Simulation summary

an isolated pair of neutral Li and Ir atoms, lowest electronic state found, head-on collision, by centre-of-mass energy; scalar-relativistic LDA (remark: not checked against measurements); distance of closest approach at 300 eV: 0.534 Å; distance of closest approach at 1000 eV: 0.3526 Å; distance of closest approach at 3000 eV: 0.2214 Å
reaction Mo(CH3)Cp2Cl* + H* → MoCp2Cl* + CH4* on Mo(110); harmonic transition-state theory on optB88-vdW//rev-vdW-DF2 (remark: the same calculation in rev-vdW-DF2 missed its lab check on barriers; the barrier may be far too high, as the path may not begin at the reactant's lowest pose); common logarithm of the rate constant of the forward reaction in s⁻¹ per site, at 200 °C and unit coverages: -10.9; common logarithm of the rate constant of the forward reaction in s⁻¹ per site, at 300 °C and unit coverages: -6.7; common logarithm of the rate constant of the forward reaction in s⁻¹ per site, at 400 °C and unit coverages: -3.8; log10 of the reverse rate constant in s⁻¹ at 300 °C, per site at unit coverages: -5.5
free pair of neutral cadmium and cesium atoms, lowest-lying state found, unrestricted orbitals; scalar-relativistic PBE0 (remark: unlike r2SCAN's); net number of unpaired spins at a separation of 0.5 Å: 1
Cl abstraction from Cp2ScCl* by AlCl3* yielding Cp2Sc* and AlCl4* on the Al/Sc termination of Al3Sc(111); RPBE//rev-vdW-DF2 (remark: this method puts whole depositions too far uphill); ΔE$_{r}$ (each adsorbed species calculated separately): 0.89 eV
t-phase HfO$_{2}$ (P42/nmc) with 9.38% Pb (cation-site basis) and 4.69% compensating O vacancies (O-site basis), no applied stress, one SQS realization with cell contents Hf$_{29}$Pb$_{3}$O$_{61}$; HSE06 on r2SCAN+rVV10 geometries (remark: not checked against measurements; the tetragonal cell is distorted, and is tetragonal only on average); calculated energy gap (counting any defect levels): 4.3 eV
alpha-Al2O3 (R-3c), Fe on Al's site, charge +2, spin 3/2, about C3 symmetry; HSE06; spin population summed over all Al atoms: 0.03 electrons; spin population summed over all Fe atoms: 2.84 electrons; spin population summed over all O atoms: 0.13 electrons
α-quartz SiO$_{2}$(0001) with a surface concentration of geminal silanols of 9.7 × 10¹⁴ cm⁻², ordered monolayer of the silanetriol C12H28O3Si (O-H* + R-Si(OH)3 → O-Si(OH)2R* + H2O, R = dodecyl); rev-vdW-DF2 (remark: not checked against measurements; the silanes aren't cross-linked; a small difference, which magnifies errors; at one density or more, includes a rearrangement of the surface); grafting energy per additional molecule between grafting densities of 3.25 and 4.87 nm⁻² (negative = favourable): -1.8 eV
gaseous AsOI, name: iodooxoarsenic; ωB97M-V without VV10//ωB97X-D3(BJ) (remark: not checked against measurements); electronic contribution to the mean static polarizability: 10.3 Å^3
wurtzite GaN with 25% Mg and 25% Ti on the cation sublattice, stress-free, Ga$_{24}$Mg$_{12}$Ti$_{12}$N$_{48}$ SQS supercell, one configuration, monodomain; PBEsol (remark: the same calculation in r2SCAN+rVV10 missed its lab check); d$_{33}$: 9.5 pm/V; d$_{31}$: -3.8 pm/V; d$_{15}$: -3.1 pm/V; piezoelectric strain coefficient d33,f of a laterally clamped film, along c: 5.86 pm/V
the reaction Al(CH3CH(CH2)CH3)(CH3CH(CH3)O)* → Al(CH3CH(CH2)CH3)* + CH3CH(CH3)O* on Al-terminated γ-TiAl(110); optB88-vdW//rev-vdW-DF2 (remark: this method puts whole depositions too far uphill); ΔE$_{r}$ (each adsorbed species calculated separately): 0.25 eV
InGaZnO$_{4}$ in a low-density amorphous state at 5.24 g/cm³, In atom (neighbours O at 2.06, 2.10, 2.14, 2.24, 2.51 and 2.54 Å; nearest metal Zn at 3.13 Å; 4.77 Å from the defect) at an O vacancy (charge +1; the missing O was bonded to 2 Ga and 1 Zn; nearest metals Zn at 1.8 Å, Ga at 1.8 Å, Ga at 2.8 Å, Ga at 3.7 Å and In at 3.9 Å); HSE06 on r2SCAN geometries (remark: a learned potential made the glass; this form is never the stable one in HSE06); integrated s spin density within the atom's PAW sphere: 0.003 electrons; p-orbital spin population in the atom's PAW sphere: 0.001 electrons; n$_{d}$↑ − n$_{d}$↓ in the atom's PAW sphere: 0.001 electrons
Ag$_{2}$ScAl (Fm$\bar{3}$m, no. 225); r2SCAN; lattice parameter along the a axis: 6.5599 Å [observed: a = 6.564 Å (diffraction)]
the aqueous cleavage of the Si-O bond of Si(OSiH3)2(OH)-OSiH3 (a cluster model of SiO2) by H2O2 (keeping its O-O bond), 3 further explicit waters, etchant at 1 mol/L, associative path; r2SCAN-D4/SMD//B3LYP-D4 (remark: this method missed its lab check); overall free-energy barrier ΔG‡ (25 °C, largest climb from the reactants or any earlier minimum): 81.0 kJ/mol; log10 of the per-bond transition state theory rate in s⁻¹ at 25 °C in 1 M etchant: -1.4
bare rutile TiO2(110), reaction MoO2Cl2 → MoO2Cl* + Cl* (dissociative adsorption), periodic surface cell, 1.15 nm²; r2SCAN+rVV10 (remark: sensitive to the slab's thickness); zero-point vibrational energy (ZPVE) correction to the adsorption energy of the reactant before it reacts: 0.04 eV; ZPE correction to the reaction energy, separated reactants → product: 0.03 eV
gas-phase reaction ZnH(vinyl) → Zn + C2H4; transition-state theory on r2SCAN-D4//PBE0-D3(BJ) (remark: not checked against measurements); common logarithm of the unimolecular rate coefficient in the high-pressure limit (s⁻¹), 200 °C: -18.3; common logarithm of the unimolecular rate coefficient in the high-pressure limit (s⁻¹), 300 °C: -12.7; common logarithm of the unimolecular rate coefficient in the high-pressure limit (s⁻¹), 400 °C: -8.7
gas-phase reaction ZrCl4(NMe3) → ZrCl4 + NMe3; CCSD(T)//PBE0-D3(BJ) (remark: not checked against measurements); bond dissociation energy at 298 K (as an enthalpy): 106.5 kJ/mol